Calculated properties

scheelite-type PbWO4 in I4_1/a
functional: PBE0
computed E_g: 5.31 eV
expt.: band gap 4.7 eV (thermoluminescence and photocurrent)

Cl1 O1 V1 in Pmmn
functional: DFT-r2SCAN
computed E_g: 0.90 eV
expt.: band gap 2.0 eV (orthorhombic layered oxyhalide (FeOCl type), optical absorption)

Bi2 Br9 Cs3 in P-3m1
functional: DFT-HSE06
computed E_g: 3.33 eV
expt.: band gap 2.54 eV (undoped)

Cs2HgSe2 in Pbam
functional: HSE06, corrected for spin-orbit coupling
computed E_g: 2.69 eV
expt.: optical gap 3.0 eV (at an unstated temperature, by diffuse reflectance, on a powder)

Ni3(BO3)2 in Pnnm
functional: PBE0
computed E_g: 5.68 eV

willemite (Zn2SiO4)
functional: vdW-DF2
computed E_g: 2.51 eV
expt.: band gap 5.4 eV (willemite)

cubic perovskite CsCaCl3
functional: BEEF-vdW
computed E_g: 5.52 eV

Al3 F14 Na5 in P4/mnc
functional: PBE0
computed E_g: 9.77 eV